According to r2SCAN+D3(BJ), Au$_3$PO$_4$ [P$\bar{3}$m1] (remark: doubtful: two programs disagree under rVV10) has a unit-cell parameter c of 5.167 Å.
According to HSE, Zr$_2$Te$_3$SeCl$_4$ [Cm] (remark: doubtful: two programs disagree under PBEsol) has a unit-cell parameter c of 8.117 Å.
According to r²SCAN, PtNi [R$\bar{3}$m] (under biaxial strain of +1% in the (11$\bar{2}$0) plane) has a unit-cell parameter c of 12.84 Å, a mass per unit volume of 15.55 g cm⁻³, a ⟨d$_{NN}$⟩ of 2.645 Å, a minimum distance from Ni to its nearest neighbors of 2.645 Å, a longest center-to-vertex distance in the Ni coordination polyhedron of 2.715 Å and a relative change in the (11$\bar{2}$0) interplanar spacing of -0.698 %.
According to r²SCAN, LiNbO3-type MgTiO3 [R3c] (+2% biaxial strain in the (10-10) plane) has a unit-cell parameter c of 14.02 Å, a mass per unit volume of 3.814 g cm⁻³, a ⟨d$_{NN}$⟩ of 1.888 Å, a minimum distance from O to its nearest neighbors of 1.838 Å, a longest center-to-vertex distance in the O coordination polyhedron of 2.211 Å and a relative change in the (10$\bar{1}$0) interplanar spacing of -1.317 %. Experimentally, MgTiO3 (LiNbO3-type, R3c) has a = 5.077, c = 13.716 Å (quenched from 21 GPa and 1600 °C, measured at ambient pressure, powder X-ray diffraction). Experimentally, unstrained MgTiO3 (R-3) has a density of 3.85 g/cm³.
At the r²SCAN level, L10 TaIr (uniaxially strained by +1% along [100]) shows a unit-cell parameter c of 3.831 Å, a mass per unit volume of 19.47 g cm⁻³, a ⟨d$_{NN}$⟩ of 2.797 Å, a minimum distance from Ta to its nearest neighbors of 2.797 Å, a longest center-to-vertex distance in the Ta coordination polyhedron of 2.900 Å and a mean strain normal to the load axis of -0.267 %.
According to r²SCAN, In6As5N [P31m] (+0.5% biaxial strain in the (10-10) plane) has a unit-cell parameter c of 6.880 Å, a mass per unit volume of 5.742 g cm⁻³, a ⟨d$_{NN}$⟩ of 2.446 Å, a minimum distance from As to its nearest neighbors of 2.603 Å, a longest center-to-vertex distance in the As coordination polyhedron of 2.703 Å and a relative change in the (10$\bar{1}$0) interplanar spacing of -0.424 %.
According to HSE, Y2O2Te [I4/mmm] (+1.6% uniaxial strain along [100]) has a unit-cell parameter c of 12.39 Å, a mass per unit volume of 5.831 g cm⁻³, a ⟨d$_{NN}$⟩ of 2.471 Å, a minimum distance from O to its nearest neighbors of 2.226 Å, a longest center-to-vertex distance in the O coordination polyhedron of 2.249 Å and a mean strain normal to the load axis of -0.329 %.
At the GGA-PBEsol level, Ba$_2$Cd$_3$Ge [R$\bar{3}$m] (remark: doubtful) shows a unit-cell parameter c of 15.73 Å.
According to r²SCAN, Hf$_2$InO [R3m] (remark: doubtful: two programs disagree under PBEsol) has a unit-cell parameter c of 23.72 Å.
According to HSE, AgCuCdSiTe$_4$ [I$\bar{4}$] (under biaxial strain of -1% in the (110) plane) has a unit-cell parameter c of 12.08 Å, a mass per unit volume of 5.778 g cm⁻³, a ⟨d$_{NN}$⟩ of 2.606 Å, a minimum distance from Te to its nearest neighbors of 2.528 Å, a longest center-to-vertex distance in the Te coordination polyhedron of 2.873 Å and a relative change in the (110) interplanar spacing of 0.852 %.
According to HSE06+D3, O1-NiO$_2$ (uniaxially strained by -0.8% along [1$\bar{1}$00]) (remark: doubtful: two programs disagree under rVV10) has a unit-cell parameter c of 4.599 Å.
At the HSE level, CsOsF6 [R-3] (-3% uniaxial strain along [1-100]) shows a unit-cell parameter c of 8.304 Å, a mass per unit volume of 4.715 g cm⁻³, a ⟨d$_{NN}$⟩ of 2.032 Å and a mean strain normal to the load axis of 0.394 %. Experiment gives unstrained CsOsF6 (R-3) c = 8.12 Å (powder XRD).
At the r²SCAN level, Pb$_3$Sn$_2$S$_4$Se [R3m] (under biaxial strain of +0.8% in the (0001) plane) (remark: doubtful: the cell's symmetry or starting geometry may have kept it from a lower structure) shows a unit-cell parameter c of 51.19 Å.
According to HSE, PbS$_2$ [I4/mcm] (uniaxially strained by +3.6% along [100]) has a unit-cell parameter c of 7.547 Å, a mass per unit volume of 6.272 g cm⁻³, a ⟨d$_{NN}$⟩ of 2.399 Å, a minimum distance from S to its nearest neighbors of 2.074 Å, a longest center-to-vertex distance in the S coordination polyhedron of 2.074 Å and a mean strain normal to the load axis of -1.283 %.
At the rVV10 level, GeSH$_2$ [Cm] (remark: doubtful) shows a unit-cell parameter c of 7.393 Å.
According to r2SCAN+rVV10, CrGa$_2$S$_4$ [P$\bar{3}$m1] (under biaxial strain of +1.5% in the (0001) plane) (remark: doubtful) has a unit-cell parameter c of 12.04 Å and a relative change in the (0001) interplanar spacing of -0.910 %.
According to rev-vdW-DF2, AsTeCl [P63mc] (remark: doubtful) has a unit-cell parameter c of 12.22 Å.
At the HSE level, Na3TeO3F3 [R3] (remark: doubtful: two programs disagree under PBEsol) shows a unit-cell parameter c of 14.59 Å, a minimum distance from F to its nearest neighbors of 2.020 Å and a longest center-to-vertex distance in the F coordination polyhedron of 2.020 Å.
At the GGA-PBEsol level, BaAg$_2$F$_8$ [I422] (remark: doubtful) shows a unit-cell parameter c of 11.89 Å.
At the r²SCAN level, ZnWO$_4$ [I4$_1$/a] (remark: doubtful: two programs disagree under PBEsol) shows a unit-cell parameter c of 11.55 Å.
According to HSE, Mg2Hg2ZnS5 [R3m] (-2.25% biaxial strain in the (11-20) plane) has a unit-cell parameter c of 48.47 Å, a mass per unit volume of 4.901 g cm⁻³, a ⟨d$_{NN}$⟩ of 2.429 Å, a minimum distance from Mg to its nearest neighbors of 2.421 Å, a longest center-to-vertex distance in the Mg coordination polyhedron of 2.447 Å and a relative change in the (11$\bar{2}$0) interplanar spacing of 2.252 %.
At the r²SCAN level, CuInTe$_2$ [I$\bar{4}$2d] (uniaxially strained by -2% along [100]) shows a unit-cell parameter c of 12.58 Å, a mass per unit volume of 5.966 g cm⁻³, a ⟨d$_{NN}$⟩ of 2.642 Å, a minimum distance from Cu to its nearest neighbors of 2.581 Å, a longest center-to-vertex distance in the Cu coordination polyhedron of 2.581 Å and a mean strain normal to the load axis of 0.764 %. Experiment gives unstrained CuInTe2 (chalcopyrite, I-42d) a = 6.179, c = 12.365 Å (298 K) and a density of 6 g/cm³.
According to r²SCAN, CsRb$_2$KS$_2$ [P$\bar{4}$m2] (uniaxially strained by +3.6% along [100]) has a unit-cell parameter c of 7.741 Å, a mass per unit volume of 2.824 g cm⁻³, a ⟨d$_{NN}$⟩ of 3.327 Å, a minimum distance from K to its nearest neighbors of 3.269 Å, a longest center-to-vertex distance in the K coordination polyhedron of 3.389 Å and a mean strain normal to the load axis of -1.161 %.
At the GGA-PBEsol level, GdCuOSe [P4/nmm] (uniaxially strained by +2.25% along [100]) shows a unit-cell parameter c of 8.476 Å, a mass per unit volume of 8.075 g cm⁻³, a ⟨d$_{NN}$⟩ of 2.360 Å, a minimum distance from Se to its nearest neighbors of 2.472 Å, a longest center-to-vertex distance in the Se coordination polyhedron of 2.486 Å and a mean strain normal to the load axis of -0.675 %. In experiments on unstrained GdCuOSe (P4/nmm), c = 8.677 Å.
According to r²SCAN, CsCd$_2$GaSe$_4$ [I$\bar{4}$2m] (remark: doubtful: two programs disagree under PBEsol) has a unit-cell parameter c of 9.413 Å.
According to HSE06+D3, beta-GaSe [P6$_3$/mmc] (under biaxial strain of +2% in the (10$\bar{1}$0) plane) has a unit-cell parameter c of 16.73 Å, a mass per unit volume of 4.754 g cm⁻³, a ⟨d$_{NN}$⟩ of 2.455 Å, a minimum distance from Ga to its nearest neighbors of 2.454 Å and a longest center-to-vertex distance in the Ga coordination polyhedron of 2.473 Å. Experiment gives unstrained GaSe (hexagonal layer structure, P63/mmc) c = 15.95 Å. Experiment gives unstrained GaSe (hexagonal, P63/mmc) a density of 5.03 g/cm³.
At the GGA-PBEsol level, CoPd$_5$ [P$\bar{6}$2m] (under biaxial strain of +2.25% in the (10$\bar{1}$0) plane) shows a unit-cell parameter c of 4.528 Å, a mass per unit volume of 11.33 g cm⁻³, a ⟨d$_{NN}$⟩ of 2.641 Å, a minimum distance from Co to its nearest neighbors of 2.643 Å, a longest center-to-vertex distance in the Co coordination polyhedron of 2.759 Å and a relative change in the (10$\bar{1}$0) interplanar spacing of -1.917 %.
According to r²SCAN, SnB$_2$TiO$_6$ [R$\bar{3}$] (under biaxial strain of +1.6% in the (11$\bar{2}$0) plane) has a unit-cell parameter c of 16.33 Å, a mass per unit volume of 4.148 g cm⁻³, a ⟨d$_{NN}$⟩ of 1.551 Å, a minimum distance from B to its nearest neighbors of 1.375 Å, a longest center-to-vertex distance in the B coordination polyhedron of 1.379 Å and a relative change in the (11$\bar{2}$0) interplanar spacing of -0.963 %.
At the r²SCAN level, NaBiHf$_2$O$_6$ [R3] (uniaxially strained by +3% along [11$\bar{2}$0]) shows a unit-cell parameter c of 14.20 Å, a mass per unit volume of 8.365 g cm⁻³, a ⟨d$_{NN}$⟩ of 2.113 Å, a minimum distance from Na to its nearest neighbors of 2.492 Å, a longest center-to-vertex distance in the Na coordination polyhedron of 2.635 Å and a mean strain normal to the load axis of -0.761 %.
According to HSE, MgAs$_2$O$_6$ [P$\bar{3}$1m] (uniaxially strained by -1.6% along [11$\bar{2}$0]) has a unit-cell parameter c of 4.573 Å, a mass per unit volume of 5.055 g cm⁻³, a ⟨d$_{NN}$⟩ of 1.845 Å, a minimum distance from O to its nearest neighbors of 1.807 Å, a longest center-to-vertex distance in the O coordination polyhedron of 1.823 Å and a mean strain normal to the load axis of 0.444 %.
According to r²SCAN, TiSiC2 [P-4m2] (+1.6% uniaxial strain along [100]) has a unit-cell parameter c of 4.587 Å, a mass per unit volume of 3.501 g cm⁻³, a ⟨d$_{NN}$⟩ of 1.945 Å, a minimum distance from C to its nearest neighbors of 1.911 Å, a longest center-to-vertex distance in the C coordination polyhedron of 2.037 Å and a mean strain normal to the load axis of -0.359 %.
At the HSE level, MgCd$_3$S$_4$ [R3m] (under biaxial strain of -4.5% in the (10$\bar{1}$0) plane) shows a unit-cell parameter c of 38.56 Å, a mass per unit volume of 4.293 g cm⁻³, a ⟨d$_{NN}$⟩ of 2.475 Å, a minimum distance from Mg to its nearest neighbors of 2.402 Å, a longest center-to-vertex distance in the Mg coordination polyhedron of 2.487 Å and a relative change in the (10$\bar{1}$0) interplanar spacing of 4.833 %.